DFT results

## YbReMnSb2 (No. 156), +0.75% strain applied along the [0001] axis
SCAN results
remark: doubtful; 4f moments left out
magnetic moment: 0.54 μB per atom

## Ag2CoMn3O8 (No. 160)
PBE+U results
magnetic moment: 0.00 μB per atom

## spinel mercury chromium sulfide
LAK results
magnetic moment: 0.86 μB per atom
observed: saturation moment per atom = 0.8571 μB (2 K, SQUID magnetometry)

## Sb2V2P3Cl3 (No. 25)
DFT-PBEsol results
magnetic moment: 0.39 μB per atom

## L12 Pt3Mn (Pm-3m), spins ferromagnetic
DFT-PBEsol results
magnetic moment: 1.05 μB per atom
observed: Pt3Mn (Cu3Au type, Pm-3m): saturation moment per atom = 1.01 μB (0 K, ordered state)

## vanadium dioxide (No. 14)
HSE06+D3(BJ)-ATM results
magnetic moment: 0.33 μB per atom

## ReTe2 (Pa-3), +0.8% biaxial strain in the (110) plane
DFT-PBE results
magnetic moment: 0.26 μB per atom

## MnBi2S4, two-dimensional (2D) nanosheet
DFT-PBE results
magnetic moment: 0.71 μB per atom

## MnFePt6 (No. 123)
BLYP results
magnetic moment: 1.10 μB per atom

## MnV2O6 (C2/c)
DFT (r2SCAN) results
magnetic moment: 0.56 μB per atom

## KFe2BiAs (No. 107)
DFT-PBEsol results
magnetic moment: 0.71 μB per atom

## Na4Mn7CoO16 (No. 10)
DFT (r2SCAN) results
magnetic moment: 0.93 μB per atom

## Fe3CoPt4 (No. 12), -0.5% strain applied along the [001] axis
DFT-PBE results
magnetic moment: 1.55 μB per atom

## AgCd2FeTe4 (No. 8)
DFT-PBE results
magnetic moment: 0.51 μB per atom

## La2MnSnO6 (Fm-3m), at 10 GPa
PBEsol+U results
magnetic moment: 0.50 μB per atom

## PtNiCo2 (P4mm)
WC results
magnetic moment: 1.13 μB per atom

## La2FeAlO6 (P4/mmm), at 5 GPa
DFT (LDA) results
remark: doubtful
magnetic moment: 0.25 μB per atom

## EuBaHfTiO6 (F-43m), -2% biaxial strain in the (001) plane
DFT (r2SCAN) results
magnetic moment: 0.70 μB per atom

## C15 ZrFe2 (No. 227), -2.25% [110] uniaxial strain, lateral dimensions fixed
DFT-PBE results
magnetic moment: 1.00 μB per atom
observed: unstrained ZrFe2 (C15, Fd-3m): saturation moment per atom = 1.07 μB

## Co6TiSiGe5 (No. 183), +0.75% strain applied along the [0001] axis
DFT (LDA) results
magnetic moment: 0.00 μB per atom

## manganese phosphorus trisulfide (No. 12), +0.75% strain applied along the [010] axis
PBE0 results
magnetic moment: 0.00 μB per atom

## FeO (Fm-3m), +1.12% shear strain between [110] and [001]
DFT-PBE results
magnetic moment: 2.00 μB per atom

## Sr2RuSnO6 (I4/m), +1.6% biaxial strain in the (001) plane
DFT (r2SCAN) results
magnetic moment: 0.20 μB per atom

## Sr3CoFe2O6 (No. 123)
r2SCAN+rVV10 results
magnetic moment: 0.80 μB per atom

## LiMn2S4 (No. 141), at the lattice parameters of LiMn2Se4
DFT (LDA) results
magnetic moment: 0.95 μB per atom

## SrFePbBi (I4/mmm)
SCAN results
remark: not the ground state
magnetic moment: 0.78 μB per atom

## cubic barium ruthenate
DFT (LDA) results
remark: doubtful
magnetic moment: 0.19 μB per atom
observed: saturation moment per atom = 0.16 μB (3C cubic perovskite)

## IrCu (No. 123), at the lattice parameters of AlCu
r2SCAN+rVV10 results
remark: doubtful
magnetic moment: 0.48 μB per atom

## MnSnNAs (No. 156), at the lattice parameters of MnSnNSb
DFT-PBEsol results
magnetic moment: 0.68 μB per atom

## Mn2ZrTiO6 (No. 146), (0001) in-plane biaxial strain of +0.75%
revPBE results
magnetic moment: 0.00 μB per atom

## strontium nickel molybdate (No. 225), biaxially strained by +2% in the (001) plane, cell otherwise fixed
DFT-PBEsol results
magnetic moment: 0.20 μB per atom

## Co3Fe (Pm-3m)
DFT-PBEsol results
magnetic moment: 1.86 μB per atom